Computed values

Q: What does PET-MAD-S 1.6 (machine-learned potential) give for MgCuP (P4/nmm, tetragonal) (remark: without LO-TO splitting)?
A: The highest-frequency Γ mode without LO–TO splitting is 347 cm^-1.

Task: estimate the DFT-r2SCAN result for CdPbP₂ (I-42d, tetragonal).
Answer: E_form 0.0 eV/atom

Task: estimate the DFT-r2SCAN result for Ba6SrCa2Zn3 (Cmm2) (remark: without LO-TO splitting).
Answer: highest-frequency Γ mode without LO–TO splitting 140 cm^-1

Q: What does EAM (force field) give for Ta4W (R-3m) (remark: without LO-TO splitting)?
A: The highest-frequency Γ mode without LO–TO splitting is 167 cm^-1.

Q: What does SevenNet-l3i5 (machine-learned potential) give for Nb₂V₃Fe (R-3m, rhombohedral) ((0001) plane strained biaxially by -1.5%) (remark: without LO-TO splitting)?
A: The highest-frequency Γ mode without LO–TO splitting is 364 cm^-1.

Task: estimate the DFT-r2SCAN result for NiAgIn₄ (P4/mmm, tetragonal) (at 1.5 GPa).
Answer: lowest zone-center optical phonon frequency (negative if imaginary) 75.07 cm^-1

Q: What does DFT-r2SCAN give for InGa₃As₃Sb (Pm, monoclinic)?
A: The ⟨d⟩ from the As site to its 4 NNs is 2.533 Å.

Task: estimate the DFT-PBEsol result for Na₂NiSnTe₄ (I-4, tetragonal) (remark: without LO-TO splitting).
Answer: highest-frequency Γ mode without LO–TO splitting 261 cm^-1

Q: What does DFT-HSE06 give for LaNiO₄ (P-1, triclinic)?
A: The maximum local spin moment is 0.887 μ_B.

Task: estimate the DFT-PBEsol result for CoPt₂Ni (P-1, triclinic).
Answer: length of lattice vector a 2.672 Å, b 4.492 Å, c lattice constant 4.637 Å, mass per unit volume 16.15 g/cc, mean nearest-neighbour distance 2.611 Å and mean Ni–neighbor distance (12 nearest neighbors) 2.644 Å

Task: estimate the DFT-r2SCAN result for Ba₂CuSi (R3m, rhombohedral).
Answer: average DOS within approximately ±0.2 eV of the Fermi level 0.627 states/eV per atom, mean Fermi velocity ⟨vF⟩ 3.247 10⁵ m/s, Drude ħω_p (rms average over x, y and z) 2.327 eV, unscreened plasma energy in the basal plane 2.617 eV, ħω_p,c 1.598 eV and direction-averaged ρλ 32.30 10⁻¹⁶ Ω m²

Task: estimate the vdW-DF-cx result for Au₆CdAg (Cmmm, orthorhombic).
Answer: average DOS within approximately ±0.2 eV of the Fermi level 0.271 states/eV per atom

Q: What does DFT-PBEsol give for RbPtH2 (Cmcm)?
A: The E_form is -0.3 eV/atom.

Task: estimate the DFT-r2SCAN result for Ir₂CoCuAl₄ (C222, orthorhombic).
Answer: mean atomic volume 13 A^3/atom

Q: What does HSE06+D3(BJ) give for Ga₂Se₅ (C2/m, monoclinic)?
A: The E_form is -0.5 eV/atom.

Q: What does r2SCAN+D3(BJ)-ATM give for KLuRuH6 (F-43m)?
A: The E_form is -0.5 eV/atom.

Task: estimate the DFT-r2SCAN result for ScZrSnN (P-6m2, hexagonal) (fixed ScTiSnN cell).
Answer: phonon-induced electrical resistivity parallel to the basal plane at room temperature 12.82 μΩ-cm, phonon resistivity ρph parallel to c at room temperature 115.3 μΩ-cm, dimensionless electron–phonon coupling λel-ph 0.266 and electron mean free path at room temperature 11.64 nm

Q: What does PET-OMat-S (machine-learned potential) give for Cu₂CdSnS₂Se₂ (C2, monoclinic)?
A: The Debye temperature ΘD from the average sound velocity is 238.8 K.

Task: estimate the DFT-r2SCAN result for Cu₄AlGaS₆ (Cm, monoclinic) ((001) plane strained biaxially by +1.2%).
Answer: length of lattice vector a 6.544 Å, b 11.30 Å, c lattice constant 6.427 Å, mass per unit volume 4.081 g/cc, mean nearest-neighbour distance 2.266 Å and shortest Al–X distance (X in the first shell) 2.261 Å

Task: estimate the DFT-r2SCAN result for MgY₂ (P4/mmm, tetragonal).
Answer: length of lattice vector a 3.732 Å, c lattice constant 12.83 Å, mass per unit volume 3.757 g/cc and mean nearest-neighbour distance 3.344 Å

Task: estimate the rigid-ion Morse (force field) result for wurtzite ZnO (P63mc) (+1.2% biaxial strain in the (10-10) plane) (remark: without LO-TO splitting).
Answer: highest-frequency Γ mode without LO–TO splitting 650 cm^-1
When ZnO (P63mc) is measured, the highest zone-centre phonon is 552 cm⁻¹ (the silent B1 mode, at 10 K, by inelastic neutron scattering, on a single crystal).

Q: What does MS-PBEl give for CaLa₂Zn (P4/mmm, tetragonal) ((100) plane strained biaxially by -0.8%)?
A: The mean atomic volume is 34 A^3/atom.

Task: estimate the PET-OMat-S (machine-learned potential) result for YTlSnI₆ (P312, trigonal).
Answer: VRH shear modulus G 4.34 GPa, VRH Young's modulus 11.46 GPa, C11 20.61 GPa, C12 11.17 GPa, C13 7.02 GPa and C33 11.42 GPa

Q: What does rSCAN give for Ti₄AlO₂S (P-6m2, hexagonal)?
A: The average DOS within approximately ±0.2 eV of the Fermi level is 0.585 states/eV per atom.

Task: estimate the DFT-r2SCAN result for Li4BaP2 (R-3m).
Answer: mean atomic volume 19 A^3/atom

Q: What does LDA (VWN) give for δ′-NbN (P63/mmc) (+0.8% uniaxial strain along [0001])?
A: The average DOS within approximately ±0.2 eV of the Fermi level is 0.211 states/eV per atom and the mean Fermi velocity ⟨vF⟩ is 4.271 10⁵ m/s.

Q: What does DFT-HSE06 give for Na₃MnH₆ (R-3, rhombohedral) ((11-20) plane strained biaxially by -1.2%) (remark: without LO-TO splitting)?
A: The highest-frequency Γ mode without LO–TO splitting is 1778 cm^-1.

Task: estimate the MACE-MPA-0 (machine-learned potential) result for ZrPd₃Au₂ (Cmmm, orthorhombic) ((001) plane strained biaxially by +2%).
Answer: mean atomic volume 17 A^3/atom

Q: What does SevenNet-0 (machine-learned potential) give for BaMgAs₂ (P-6m2, hexagonal)?
A: The mean atomic volume is 28 A^3/atom.

Task: estimate the EV93 result for NaClF (I4/mmm).
Answer: average high-frequency dielectric constant 2.462, static refractive index n(0) averaged over directions 1.569 and optical anisotropy Δn (ne − no) 0.397

Task: estimate the DFT-PBEsol result for Mg2ZnBN3 (P63/mmc).
Answer: E_form -0.8 eV/atom

Q: What does PET-OMat-S (machine-learned potential) give for BaSrSbI (R3m, rhombohedral)?
A: The K0 is 20 GPa.